DFT results

AgCr2BiCl8 (I422)
functional: GGA-PBEsol
remark: not the ground state
mean atomic volume: 22.6 Å^3/atom

Mg2Sn2Se3Te (Cm), (100) plane strained biaxially by -3%
functional: PET-OMat-S (machine-learned potential)
mean atomic volume: 25.2 Å^3/atom

HfZrMn4 (F-43m), ε_[110] = +1%, uniaxial
functional: GGA-PBEsol
mean atomic volume: 13.8 Å^3/atom

EuZnSi (P63/mmc)
functional: HISS
mean atomic volume: 23.2 Å^3/atom
experimental value: volume 23.02 Å³/atom (diffraction)

CaCd2Sb2 (P-3m1), under 2 GPa
functional: BEEF-vdW
mean atomic volume: 28.8 Å^3/atom
experimental value: CaCd2Sb2 (P-3m1) at ambient pressure: volume 28.44 Å³/atom (diffraction)

Nb4AlC2P (P-6m2)
functional: SCAN
mean atomic volume: 14.2 Å^3/atom

VGe2 (vanadium digermanide) (Fddd)
functional: r²SCAN
mean atomic volume: 14.5 Å^3/atom

In5GaAs2Sb4 (C2), +3% biaxial strain in the (001) plane
functional: r²SCAN
mean atomic volume: 32.9 Å^3/atom